Simulation summary

## GeTe in R3m, no. 160, polar rhombohedral structure, in tension along [10-10], other stresses relaxed
HSE06 on r²SCAN geometries results
remark: on a coarse k-mesh that may miss the band edges
bandgap at the r2SCAN peak stress: 0.95 eV

## Σ = 3 (771)/(113) asymmetrical tilt boundary about [1-10] in carbon with the diamond cubic structure
HSE06 results
remark: from thin grains and few k-points, so it can be tenths of an eV off; the two grains' band edges are offset, which narrows the gap; a lower structure may exist; may depend on the cell's size
calculated gap energy Eg: 2.61 eV
EHO − E_VBM(bulk): 0.02 eV
lowest unoccupied level minus the bulk CBM: -2.56 eV

## TiO2 in P42/mnm, no. 136, cleavage along the (110) plane, rutile-type structure, cut between atomic planes 0.71 Å apart, with O outermost on both sides
r2SCAN results
remark: on a k-mesh that may miss the band edges
calculated band-gap energy at an unrelaxed cleavage opening of 1.4 Å: 1.72 eV
calculated band-gap energy at an unrelaxed cleavage opening of 1.9 Å: 1.60 eV
calculated band-gap energy at an unrelaxed cleavage opening of 2.6 Å: 1.54 eV
calculated band-gap energy at an unrelaxed cleavage opening of 3.6 Å: 1.52 eV

## AlN in P63mc, ordered alloy with In on 1 of 8 Al sites, wurtzite structure, neutral Al7InN8 cell of symmetry P3m1, in tension along [0001], other stresses relaxed
r2SCAN results
remark: on a coarse k-mesh that may miss the band edges
bandgap between the highest occupied and lowest unoccupied states at the maximum of the r2SCAN stress–strain curve (zero if the guest species contributes free carriers): 2.30 eV

## La2O3 in P-3m1, no. 164, cleavage along the (0001) plane, A-type structure, cut between atomic planes 1.79 Å apart, with O outermost on both sides
r2SCAN results
remark: on a k-mesh that may miss the band edges
calculated band-gap energy at an unrelaxed cleavage opening of 1.4 Å: 4.28 eV
calculated band-gap energy at an unrelaxed cleavage opening of 1.9 Å: 4.29 eV
calculated band-gap energy at an unrelaxed cleavage opening of 2.6 Å: 4.30 eV
calculated band-gap energy at an unrelaxed cleavage opening of 3.6 Å: 4.29 eV

## the (212) twin boundary in monoclinic HfO2
HSE06 results
remark: from thin grains and few k-points, so it can be tenths of an eV off; the two grains' band edges are offset, which narrows the gap
calculated gap energy Eg: 5.26 eV
EHO − E_VBM(bulk): -0.07 eV
lowest unoccupied level minus the bulk CBM: 0.06 eV

## Σ33 (225)[1-10] symmetric tilt grain boundary in rock-salt MgO
HSE06 results
remark: from thin grains and few k-points, so it can be tenths of an eV off; the two grains' band edges are offset, which narrows the gap
calculated gap energy Eg: 4.41 eV
EHO − E_VBM(bulk): 0.49 eV
lowest unoccupied level minus the bulk CBM: -1.60 eV

## free-standing monolayer MoS2 (2H) under 2% biaxial tension
dielectric-dependent range-separated hybrid r²SCAN results
calculated forbidden energy gap: 2.24 eV

## Si in Fd-3m, in tension along [110], other stresses relaxed
r2SCAN results
remark: on a k-mesh that may miss the band edges
calculated band gap at 0% tensile strain: 0.80 eV
calculated band gap at 1% tensile strain: 0.70 eV
calculated band gap at 2.5% tensile strain: 0.53 eV
calculated band gap at 5% tensile strain: 0.22 eV
calculated band gap at 7.5% tensile strain: 0.00 eV
calculated band gap at 10% tensile strain: 0.00 eV

## GaAs in F-43m, no. 216, in shear on (111) along [11-2], other stresses relaxed
r2SCAN results
remark: on a coarse k-mesh that may miss the band edges
bandgap at the r2SCAN peak stress: 0.00 eV

## SiC in P63mc, no. 186, 4H polytype, in shear on (10-11) along [-12-10], other stresses relaxed
r2SCAN results
remark: on a k-mesh that may miss the band edges
calculated band-gap energy under 17.5% shear deformation: 0.38 eV
calculated band-gap energy under 21% shear deformation: 0.00 eV
calculated band-gap energy under 24.5% shear deformation: 0.00 eV
calculated band-gap energy under 28% shear deformation: 0.00 eV
calculated band-gap energy under 31.5% shear deformation: 0.00 eV
calculated band-gap energy under 35% shear deformation: 0.00 eV

## BN in F-43m, no. 216, in tension along [100], other stresses relaxed
HSE06 on r²SCAN geometries results
remark: past the first instability in r2SCAN; on a coarse k-mesh that may miss the band edges
bandgap at the r2SCAN peak stress: 1.60 eV

## GaN in P63mc, ordered alloy with Cd on 1 of 8 Ga sites, wurtzite structure, neutral Ga7CdN8 cell of symmetry P3m1, in shear on (10-10) along [-12-10], other stresses relaxed
HSE06 on r²SCAN geometries results
remark: on a coarse k-mesh that may miss the band edges
bandgap between the highest occupied and lowest unoccupied states at the maximum of the r2SCAN stress–strain curve (zero if the guest species contributes free carriers): 0.00 eV

## Ga2O3 in C2/m, β-gallia-type structure, axes b < c < a, β = 104°, in biaxial tension in (010), equal strains in the plane, free along its normal
HSE06 on r²SCAN geometries results
remark: past the first instability in r2SCAN; on a coarse k-mesh that may miss the band edges
bandgap at the r2SCAN peak stress: 2.84 eV

## TiSrO3 in Pm-3m, no. 221, cubic perovskite structure, in tension along [111], other stresses relaxed
r2SCAN results
remark: in r2SCAN the structure is unstable, or nearly so, even before it's strained; run without spin, though a magnetic state lies lower at the highest stress; on a k-mesh that may miss the band edges
calculated band gap at 27.5% tensile strain: 0.69 eV
calculated band gap at 30% tensile strain: 0.54 eV
calculated band gap at 32.5% tensile strain: 0.39 eV
calculated band gap at 35% tensile strain: 0.24 eV
calculated band gap at 37.5% tensile strain: 0.11 eV
calculated band gap at 40% tensile strain: 0.00 eV

## free-standing monolayer 2H-MoTe2
HSE06 results
calculated forbidden energy gap: 1.57 eV

## NbAs in I41md, no. 109, freestanding (112) thin film (t = 0.45 nm), 4 atomic layers, unlike faces with the top one Nb-terminated
PBEsol + non-self-consistent spin-orbit coupling on rescaled r²SCAN geometries results
calculated electronic band gap: 0.05 eV
experiment: undoped NbAs (I41md): band gap = 0 eV (metallic, no gap)

## TaP in I41md, free-standing 0.49 nm diameter [100] nanowire, 4 atoms per repeat, as Ta2P2
PBEsol on rescaled r²SCAN geometries results
calculated electronic band gap: 0.06 eV
experiment: undoped TaP (I41md): band gap = 0 eV (metallic, no gap)

## CaF2 in Fm-3m, fluorite-type structure, in tension along [110], other stresses relaxed
HSE06 on r²SCAN geometries results
remark: past the first instability in r2SCAN; on a coarse k-mesh that may miss the band edges
bandgap at the r2SCAN peak stress: 8.32 eV

## Ge in Fd-3m, no. 227, cleavage along a (111) plane decorated with H interstitials, 7.16 H per nm² or 1 per primitive cell of the plane, neutral cell, cut between atomic planes 2.46 Å apart
r2SCAN results
remark: the electronic state may change as the cut opens; the guests' form in the crystal is probably only metastable; on a k-mesh that may miss the band edges
calculated band-gap energy at an unrelaxed cleavage opening of 2.2 Å: 0.00 eV

## free-standing monolayer 2H-MoSe2
G₀W₀@r²SCAN results
calculated forbidden energy gap: 2.18 eV

## Al2O3 in R-3c, corundum-type structure, in hydrostatic tension
HSE06 on r²SCAN geometries results
remark: past the first instability in r2SCAN; on a coarse k-mesh that may miss the band edges
bandgap at the r2SCAN peak stress: 4.10 eV

## BAs in F-43m, in shear on (111) along [11-2], other stresses relaxed
r2SCAN results
remark: on a coarse k-mesh that may miss the band edges
bandgap at the r2SCAN peak stress: 0.00 eV

## InP in F-43m, no. 216, under a constant hydrostatic pressure of 8 GPa, in shear on (111) along [11-2], other stresses relaxed, stress and strain counted from the hydrostatic state
HSE06 on r²SCAN geometries results
remark: on a coarse k-mesh that may miss the band edges
bandgap at the r2SCAN peak stress: 0.32 eV